C10H8I2N2Zn (C2/c): calculated and measured properties

Volume
- measured: 13.98 Å³/atom (100 K, diffraction)
- calculated, r²SCAN+rVV10: 13.81 Å³/atom